Computed values

triclinic Sr8Sn3GeP8 (P1) by PET-OMat-S (machine-learned potential) -> bulk modulus 38 GPa
monoclinic CuInSeS (C2), P1 atomic arrangement with 50% mixed pairs by PET-OMat-S (machine-learned potential) -> bulk modulus 54 GPa
double perovskite Ba2MgWO6 (Fm-3m) by r²SCAN -> bulk modulus 137 GPa; vs experimental value: bulk modulus = 137 GPa (powder, high-pressure equation of state)
cubic La2AgPb (Fm-3m) by optB86b-vdW -> bulk modulus 55 GPa
BaPb (P-1) by r²SCAN -> bulk modulus 27 GPa
rhombohedral Nb3IrNi3Si5 (R3m) by MACE-MPA-0 (machine-learned potential) -> bulk modulus 158 GPa
tetragonal LuSbO4 (I41/amd) by GGA-PBEsol -> bulk modulus 138 GPa
cubic ZrCo2Al (Pm-3m) by MACE-MPA-0 (machine-learned potential) -> bulk modulus 156 GPa
monoclinic SnSi6CGe6 (Cm) by PET-OMAD-S (machine-learned potential) -> bulk modulus 79 GPa
orthorhombic CaCuBi (Pnma) by PET-OMat-S (machine-learned potential) -> bulk modulus 48 GPa
tetragonal HfZrAg (I4mm) by r²SCAN -> bulk modulus 115 GPa
VCo5Al2 (R-3m) by MACE-MPA-0 (machine-learned potential) -> bulk modulus 207 GPa
tetragonal MnCoGe (I4mm) by SevenNet-l3i5 (machine-learned potential) (remark: doubtful: it relaxed to a cell whose proportions differ from the given one's by over 8%) -> bulk modulus 123 GPa
orthorhombic Zr3AlSe (Cmcm), lattice fixed to that of Zr3AlS by PET-OMAD-S (machine-learned potential) (remark: doubtful: it relaxed to a cell whose proportions differ from the given one's by over 8%) -> bulk modulus 127 GPa
InBAsSb (P4/mmm) by GGA-PBEsol -> bulk modulus 80 GPa
rhombohedral CdHg2Zn2Se5 (R3m) by r²SCAN -> bulk modulus 55 GPa
Y2AuPd3 (P4mm) by HSE -> bulk modulus 103 GPa
Cs2NaInF6 double perovskite by MACE-MPA-0 (machine-learned potential) -> bulk modulus 32 GPa
cubic Hf3GaC (Pm-3m) by PET-OMat-S (machine-learned potential) -> bulk modulus 144 GPa
rhombohedral MgCd6Se5Te2 (R3m) by PET-OMat-S (machine-learned potential) -> bulk modulus 41 GPa
tetragonal AuAlTiSe4 (I-4) by SevenNet-l3i5+D3(BJ) (machine-learned potential) -> bulk modulus 41 GPa
orthorhombic TaNbRu3 (Cmmm) by PET-MAD-S 1.6 (machine-learned potential) -> bulk modulus 202 GPa
CdMg5Te6 (P3m1) by PET-OMat-S (machine-learned potential) -> bulk modulus 32 GPa
tetragonal La3RhSe2 (I4/mmm) by GGA-PBEsol -> bulk modulus 72 GPa
tetragonal Ba2Ag4InGe3 (P-4m2), lattice fixed to that of Ba2Ag4InSn3 by GGA-PBEsol -> bulk modulus 34 GPa
tetragonal HfPtMn (I4mm) by PET-OMat-S (machine-learned potential) -> bulk modulus 131 GPa
tetragonal Ta3Ir4Al (P4/mmm) by MACE-MPA-0 (machine-learned potential) -> bulk modulus 280 GPa
Mg4GaPb (Fd-3m) by MACE-MPA-0 (machine-learned potential) -> bulk modulus 38 GPa
Ca6Si2NF (Fm-3m) by GGA-PBEsol -> bulk modulus 55 GPa
hexagonal LaNi2Ga (P63/mmc) by HSE -> bulk modulus 89 GPa
cubic AuAgZn2 (Fm-3m) by vdW-DF-cx -> bulk modulus 145 GPa
tetragonal PdB (I41/amd), lattice fixed to that of CoB by GGA-PBEsol -> bulk modulus 816 GPa